DFT results

When ZnNaK$_2$F$_6$ [I4/m, no. 87] is calculated with GGA-PBEsol, the volume is 14.2 Å³ per atom.
When IrAgS4 [P2/m] is calculated with PET-MAD-S 1.6 (machine-learned potential), the volume is 19.1 Å³ per atom.
We ran PET-MAD-S 1.6 (machine-learned potential) on Bi$_2$Ba$_2$O$_7$ [C2/m, no. 12] (-1.2% isotropic strain within the (010) plane) and found that its volume is 21.5 Å³ per atom.
When AgPt$_6$Zr [P4/mmm, no. 123] (+2.4% isotropic strain within the (001) plane) is calculated with r²SCAN, the volume is 16.3 Å³ per atom.
When Mg$_2$BaO$_3$ [Immm, no. 71] is calculated with HSE, the volume is 13.2 Å³ per atom.
In experiments on CO2 (Pa-3) at ambient pressure, the volume is 14.82 Å³/atom (150 K, diffraction). When carbon dioxide (CO$_2$) [Pbcn, no. 60] (under 2 GPa pressure) is calculated with r2SCAN+D3(BJ)-ATM, the volume is 12.4 Å³ per atom.
We ran PET-OMat-S (machine-learned potential) on Mn$_4$GeC$_2$As [P$\bar{6}$m2, no. 187] and found that its volume is 11.4 Å³ per atom.
We ran GGA-PBEsol on Ni$_3$Pt$_2$CoFe$_2$ [Pmmm, no. 47] (uniaxial [100] strain of -2.25%) and found that its volume is 11.9 Å³ per atom.
We ran GGA-PBEsol on CrV$_4$Se$_4$ [I4/m, no. 87] and found that its volume is 16.1 Å³ per atom.
We ran GGA-PBEsol on HfTaV2O6 [R3] and found that its volume is 10.9 Å³ per atom.
When MgSiB$_4$ [P6/mmm, no. 191] is calculated with GGA-PBEsol, the volume is 8.9 Å³ per atom.
We ran SevenNet-0 (machine-learned potential) on ZnCuAs [P6$_3$mc, no. 186] (-3% isotropic strain within the (11$\bar{2}$0) plane) and found that its volume is 17.6 Å³ per atom.